formula & space group & case & method & remark & average volume per atom [Å3/atom] & measured \\
\hline
Hf$_{2}$Mo$_{2}$Se$_{5}$Te$_{3}$ & P3m1, trigonal & - & PBE+D3(BJ) & - & 23.3 & - \\
SnSSe & P3m1, trigonal & P3m1 configuration, 20% heteroatomic pairs & rev-vdW-DF2 & - & 24.6 & - \\
Y$_{3}$MnB$_{7}$ & Cmcm, orthorhombic & - & PBE & - & 11.4 & - \\
PtCu$_{2}$Al$_{3}$ & Fmm2, orthorhombic & - & EAM (force field) & - & 14.7 & - \\
BiSbAs2Cl2 & P-6m2 & - & PBE+D3(BJ) & - & 23.5 & - \\
elemental tin & Fm-3m, cubic & +2.4% uniaxial deformation along [111] & PBEsol & doubtful: the k-mesh, or the interpolation on it, may be too coarse & 26.6 & unstrained Sn (I41/amd): volume 27.05 Å³/atom (diffraction) \\
CaZn$_{3}$O$_{4}$ & Amm2, orthorhombic & - & WC & - & 13.4 & - \\
BST 50/50 & Pm, monoclinic & +1.5% uniaxial deformation along [010] & PET-OMAD-S (machine-learned potential) & - & 12.3 & - \\